Calculated properties

FeAl in Pm-3m, at 5 GPa | CHGNet 0.3.0 (machine-learned potential) | volume per atom 11.4 Å³/atom; vs experiment: FeAl (Pm-3m) at ambient pressure: volume = 12.32 Å³/atom (diffraction)
TiSiO4 in F-43m | GGA-PBEsol | softest optical mode frequency at q = 0 (negative if unstable) 17.26 cm^-1 | ε∞ (isotropic average) 2.597
Mo₄SSeTe₆ in P3m1, -0.8% biaxial strain in the (0001) plane | rev-vdW-DF2 | volume per atom 23.3 Å³/atom
TaNbMo₂P₄ in Amm2, -1.5% biaxial strain in the (001) plane | r²SCAN | cell parameter a 3.228 angstrom | b 6.398 angstrom | cell length c 11.54 angstrom | theoretical density 8.220 g/cm^3 | mean nearest-neighbour distance 2.457 angstrom | shortest Nb–neighbor distance in the first coordination shell 2.486 angstrom